First-principles data

tetragonal copper iron selenide (CuFeSe$_2$) (P$\bar{4}$2m), under biaxial strain of -3% in the (001) plane by DFT-PBEsol → net magnetization 0.00 Bohr magnetons per atom
orthorhombic chromium diantimonide (CrSb$_2$) (Pnnm) by DFT-PBEsol (remark: not the ground state) → net magnetization 0.67 Bohr magnetons per atom; vs lab value: CrSb2 (I4/mcm): saturation moment per atom 0.4 μB (saturation moment)
orthorhombic Co$_3$PtPdNi (Pmm2) by DFT-PBE → net magnetization 1.15 Bohr magnetons per atom
LiFeS2 (C2/m) by DFT-PBEsol → net magnetization 0.00 Bohr magnetons per atom
tetragonal Fe$_6$PtAg (P4/mmm) by DFT (LDA) → net magnetization 1.89 Bohr magnetons per atom
CdFeBr$_4$, isolated sheet by DFT-HSE06 → net magnetization 0.67 Bohr magnetons per atom
rhombohedral V$_2$Te$_3$ (R$\bar{3}$), under biaxial strain of -1% in the (0001) plane by DFT-PBEsol → net magnetization 0.78 Bohr magnetons per atom
monoclinic ZrMoS$_4$ (P2/m) by rVV10 → net magnetization 0.11 Bohr magnetons per atom
hexagonal TaNbMo$_2$Co$_{12}$ (P$\bar{6}$m2), under biaxial strain of +1% in the (0001) plane by DFT (LDA) → net magnetization 0.00 Bohr magnetons per atom
Fe2ZrO5 (Cmcm) by PBE+U → net magnetization 0.00 Bohr magnetons per atom
rhombohedral CaCr$_2$B$_2$O$_7$ (R$\bar{3}$c) by DFT-r2SCAN → net magnetization 0.00 Bohr magnetons per atom
MnFePd2 (Pmmm) by DFT-PBEsol → net magnetization 0.00 Bohr magnetons per atom
tetragonal BaFe$_2$F$_8$ (I422) by PBE+U → net magnetization 0.00 Bohr magnetons per atom
trigonal Mn$_2$FeO$_3$ (P$\bar{3}$m1) by DFT-PBEsol → net magnetization 2.12 Bohr magnetons per atom
FeNbO2Se2 (P2/m), spins alternating (010) planes by rev-vdW-DF2 → net magnetization 0.00 Bohr magnetons per atom
ThCr2Si2-type LaCo$_2$P$_2$ (I4/mmm) by DFT-PBE → net magnetization 0.16 Bohr magnetons per atom; vs lab value: net moment 0.184 μB/atom (at 2 K, from Arrott plots of the magnetisation, on a single crystal)
orthorhombic FeCoPtNi (Pmmm), under biaxial strain of +0.75% in the (001) plane by rVV10 → net magnetization 1.39 Bohr magnetons per atom; vs lab value: unstrained Fe0.25Co0.25Ni0.25Pt0.25 (alloy, Fm-3m): saturation moment per atom 1.464 μB (magnetization isotherm at 50 K)
AgCrF3 (I4/mcm) by DFT-PBEsol → net magnetization 0.75 Bohr magnetons per atom
L12 Ni$_3$Pt (Pm$\bar{3}$m) by LAK → net magnetization 0.77 Bohr magnetons per atom; vs lab value: saturation moment per atom 0.415 μB (Cu3Au type, 0 K, ordered state)
trigonal TiNbCrN$_3$ (P$\bar{3}$m1), P$\bar{3}$m1 ordered phase, 33% dissimilar pairs by DFT-r2SCAN → net magnetization 0.33 Bohr magnetons per atom
orthorhombic Na$_2$CrP$_2$O$_8$ (Pba2) by PBE+U → net magnetization 0.15 Bohr magnetons per atom
Li2MnV3O8 (P63mc), +1.5% shear strain between [1-100] and [0001] by DFT-PBE → net magnetization 0.57 Bohr magnetons per atom
Na2LaNdO4 (I-4m2), +3% uniaxial strain along [110], other dimensions held by DFT-PBEsol → net magnetization 0.38 Bohr magnetons per atom
tetragonal MnZnTe$_2$ (P$\bar{4}$m2) by DFT-HSE06 → net magnetization 0.00 Bohr magnetons per atom